Compound	Symmetry	System	Theory	Remark	Theoretical band gap E_g [eV]	experiment
Sc2AlN3	R3	lattice parameters set to Ga2AlN3 values	DFT-PBE	-	3.2	-
ZrTiO4	Cmmm	-0.8% (100) biaxial strain	DFT-PBEsol	-	2.1	unstrained ZrTiO4 (alloy, Pbcn): band gap 3.65 eV (diffuse reflectance at room temperature)
kyawthuite (BiSbO4)	-	+2% (001) biaxial strain	DFT-PBEsol	-	2.5	-
MoGa2B2	Imm2	-	DFT (LDA)	doubtful: the gap is so narrow that the bands may be crossed or inverted	0.1	-
MnBi	P6_3/mmc	+2.4% (0001) biaxial strain	DFT (LDA)	-	0.0	unstrained MnBi (low-temperature phase, NiAs type, P63/mmc): band gap 0 eV (metallic, no gap)
Ga2Al2GeO8	C2/m	-	HSE06@PBE	-	4.9	-
HfZr2SiO8	C2/m	-	GW (G₀W₀@PBE)	-	4.1	-
MgAl2SnO6	R32	pressure: 12 GPa	DFT-r2SCAN	-	2.5	-